Computed values

Ho$_3$Cu$_3$Sb$_4$ (#220); DFT-r2SCAN; atomic volume: 22 Å³/atom
Li$_2$AgIn (#216); DFT-r2SCAN; atomic volume: 18 Å³/atom; vs measured: volume 17.74 Å³/atom (diffraction)
AgHg$_2$InSe$_4$ (#8); DFT-r2SCAN; atomic volume: 29 Å³/atom
Ca$_2$SnIrO$_6$ (#14); DFT-r2SCAN; atomic volume: 12 Å³/atom
YCu$_3$O$_2$(SeO$_3$)$_2$Cl (#59); r²SCAN+U; atomic volume: 14 Å³/atom
Ti$_4$In$_3$ (#176); DFT-r2SCAN; atomic volume: 19 Å³/atom
Tl$_2$Te$_2$O$_5$ (#14); r²SCAN+rVV10; atomic volume: 18 Å³/atom
NbMnSi (#189); DFT-r2SCAN; atomic volume: 14 Å³/atom; vs measured: volume 14.07 Å³/atom (diffraction)
Ag$_3$O (#162); DFT-r2SCAN; atomic volume: 15 Å³/atom; vs measured: volume 15.16 Å³/atom (diffraction)
SrNd$_2$O$_4$ (#227); DFT-r2SCAN; atomic volume: 19 Å³/atom
HfTaC (Pnma); DFT-r2SCAN; atomic volume: 15 Å³/atom
Ni$_5$O$_4$(AsO$_4$)$_2$ (#12); DFT-r2SCAN; atomic volume: 11 Å³/atom
AgCuZnSiTe$_4$ (#82); DFT-HSE06; atomic volume: 28 Å³/atom
CaGaGe (#194); DFT-r2SCAN; atomic volume: 22 Å³/atom; vs measured: volume 22.31 Å³/atom (diffraction)
Cu$_2$HgSnTeS$_3$ (#8); DFT-HSE06; atomic volume: 24 Å³/atom
LaPt2Si2 (P4/nmm); DFT-r2SCAN; atomic volume: 18 Å³/atom
Hf$_6$PtAl$_2$ (#189); DFT-r2SCAN; atomic volume: 20 Å³/atom
ScReAl (#74); DFT-r2SCAN; atomic volume: 17 Å³/atom
Pd$_4$Au (#71); DFT-r2SCAN; atomic volume: 15 Å³/atom
Y$_2$Pd$_5$Au$_5$ (#12); DFT-r2SCAN; atomic volume: 18 Å³/atom
Sn$_2$P$_2$Se$_6$ (#14); r²SCAN+rVV10; atomic volume: 26 Å³/atom; vs measured: volume 25.25 Å³/atom (diffraction)
MgCdSi$_2$As$_4$ (#82); DFT-r2SCAN; atomic volume: 24 Å³/atom
eta-Nb$_3$Fe$_3$N (#227); DFT-r2SCAN; atomic volume: 13 Å³/atom
BiP$_5$ (#4); DFT-r2SCAN; atomic volume: 22 Å³/atom
scheelite-type AgTcO$_4$; DFT-r2SCAN; atomic volume: 14 Å³/atom; vs measured: volume 13.84 Å³/atom (100 K, diffraction)
CaCo$_2$Si$_3$ (#63); DFT-r2SCAN; atomic volume: 14 Å³/atom
K$_2$PdF$_5$ (#123); DFT-r2SCAN; atomic volume: 18 Å³/atom
Sc$_{12}$Ni$_5$Al (#71); DFT-r2SCAN; atomic volume: 19 Å³/atom
Sc$_5$AsS$_5$ (#12); DFT-r2SCAN; atomic volume: 20 Å³/atom
Cd2GeSe4 (I-42m); r²SCAN+rVV10; atomic volume: 28 Å³/atom
defect chalcopyrite ZnGa$_2$Se$_4$; r²SCAN+rVV10; atomic volume: 24 Å³/atom
Zr3CdO (Pm-3m); DFT-r2SCAN; atomic volume: 18 Å³/atom